Simulation summary

With LDA, we obtain for Zn3GaO4 (space group I-42m) a computed bandgap energy of 0.0 eV.
With rVV10, we obtain for hafnium tungstate (space group P$\bar{3}$m1, no. 164) (remark: doubtful: it relaxed to a cell whose proportions differ from the given one's by over 8%) a lowest optical phonon frequency at Γ (imaginary shown as negative) of 27.52 cm⁻¹.
With rSCAN, we obtain for Sr2AgCuAs2 (space group P-6m2) a computed minimum direct band gap of 0.179 eV.
Calculations on the beryllium cadmium zinc telluride BeCdZn$_{2}$Te$_{4}$ (space group P$\bar{4}$m2, no. 115) with HSE06 yield a computed minimum direct band gap of 2.265 eV.
Calculations on LaMn2Ge2N (space group Cmmm) (-2% biaxial strain in the (001) plane) with PBEsol yield a net magnetic moment μ of 0.0 μ_B/atom.
Calculations on the Ta-Zr compound Ta$_{2}$Zr$_{5}$ (space group I4/mmm, no. 139) with HISS yield a mean atomic volume of 22 Å³/atom.
Calculations on hexagonal gallium telluride (space group P6$_{3}$/mmc, no. 194) with r2SCAN+D3(BJ)-ATM yield a mean atomic volume of 31 Å³/atom. In the lab, GaTe (C2/m) shows a volume of 29.94 Å³/atom (diffraction).
With PBEsol, we obtain for Na$_{3}$H$_{2}$F (space group P$\bar{3}$m1, no. 164) a static k value of 8.
With PBEsol, we obtain for the barium lanthanum copper selenide BaLaCuSe$_{3}$ (space group Cmcm, no. 63) (lattice parameters set to BaYCuSe$_{3}$ values) a lowest optical phonon frequency at Γ (imaginary shown as negative) of 40.98 cm⁻¹.
Calculations on Sn3GeS8 (space group C2) with r2SCAN yield a hole effective mass (harmonic mean over directions) of 0.736 m_0, a highest Γ-point phonon frequency of the simulation cell of 399.1 cm⁻¹ and an E$_{mix}$ (ref. GeS$_{2}$ and SnS$_{2}$, both I$\bar{4}$2d) of -0.592 meV/atom.
With r2SCAN, we obtain for the Cr-Tl compound Cr$_{2}$Tl (space group I4/mmm, no. 139) a heat of formation of 0.8 eV/atom.
With LDA, we obtain for lithium disulfide (space group P$\bar{6}$m2, no. 187) an electronic density of states near the Fermi level (within about 0.2 eV) of 0.235 states/eV per atom and a mean Fermi velocity ⟨v$_{F}$⟩ of 3.653 10⁵ m/s.